Simulation summary

DFT-PBE run on RuB2-type osmium diboride, neutral boron self-interstitial, Os-rich limit, 24-atom supercell (remark: doubtful: it includes the strain energy of another functional's geometry) finished: formation energy = 4.04 eV
PBE+D3(BJ) run on ordered PtS0.5Te0.5 (#160), two-dimensional structure, N = 2 layers (remark: doubtful) finished: workfunction = 4.60 eV
DFT (r2SCAN) run on Ni4Pt3 (#12), (100) surface, 10.7 Å thick (remark: doubtful: it includes the strain energy of another functional's geometry) finished: specific surface energy = 2.14 J/m²
DFT (r2SCAN) run on ordered Mg0.4Zn0.6O (#166), silver incorporated on the magnesium sublattice, 1 out of 8 finished: total magnetization of the cell = 1 μ_B, largest local spin magnetic moment μ_spin = 0.371 μ_B
DFT-PBEsol run on ordered NiSi0.5Ge0.5 (#26) finished: V/N = 12.5 Å^3/atom
DFT-PBE run on ditungsten carbide (#162) finished: a-axis lattice constant = 5.248 Å, unit-cell edge length c = 4.777 Å [lab value: a = 5.184, c = 4.721 Å (ε-Fe2N type, powder, quenched from 2370-2670 K, neutron diffraction)]
DFT-PBE run on NbTa2C3 (#164), (10-10) surface, 5.4 Å thick finished: DOS within ~0.2 eV of EF = 0.348 states/eV per atom
DFT-PBE run on Mo2WSi6 (#21) finished: a-axis lattice constant = 4.620 Å, cell length b = 7.996 Å, unit-cell edge length c = 6.625 Å, theoretical density = 7.385 g/cm³, average distance from each atom to its closest neighbor = 2.571 Å, shortest interatomic contact = 2.561 Å
DFT-PBEsol run on NiVSi (#216) finished: V/N = 13.3 Å^3/atom
DFT-PBEsol run on BiSb3Te4Se2, two-dimensional structure finished: alloy formation energy referenced to the corresponding BiSb3Te6 and BiSb3Se6 sheets = 12.02 meV atom⁻¹
hybrid DFT (HSE06) run on CuGaW2O8 (P2), neutral Cu-on-W antisite (6-fold site), 24-atom cell finished: calculated occupied-unoccupied gap = 0.000 eV, total magnetization of the cell = 1 μ_B, largest local spin magnetic moment μ_spin = 1.091 μ_B
DFT-PBEsol run on Sn2Na (#69) finished: formation enthalpy = -0.13 eV atom⁻¹ [lab value: Sn2Na (C2/m): formation enthalpy -62.75 kJ/mol (298 K, acid solution calorimetry)]
DFT-PBEsol run on TaScB4 (#47), neutral carbon at an interstitial site, 24-atom supercell finished: DOS within ~0.4 eV of EF = 0.175 states/eV per atom
DFT-PBE run on Pb5S4Se (C2/m) finished: V/N = 27.7 Å^3/atom
DFT (r2SCAN) run on Al2GaPSb2 (#8) finished: a-axis lattice constant = 13.89 Å, cell length b = 4.187 Å, unit-cell edge length c = 5.920 Å, theoretical density = 4.244 g/cm³, average distance from each atom to its closest neighbor = 2.474 Å, mean bond length at the Sb site for 4-fold coordination = 2.648 Å
DFT (LDA) run on ordered Ge2.5Si0.5N4 (#6), aluminum incorporated on the germanium sublattice (site 1 of 5), 1 out of 10 (remark: doubtful) finished: total magnetization of the cell = 0.257 μ_B, largest local spin magnetic moment μ_spin = 0.160 μ_B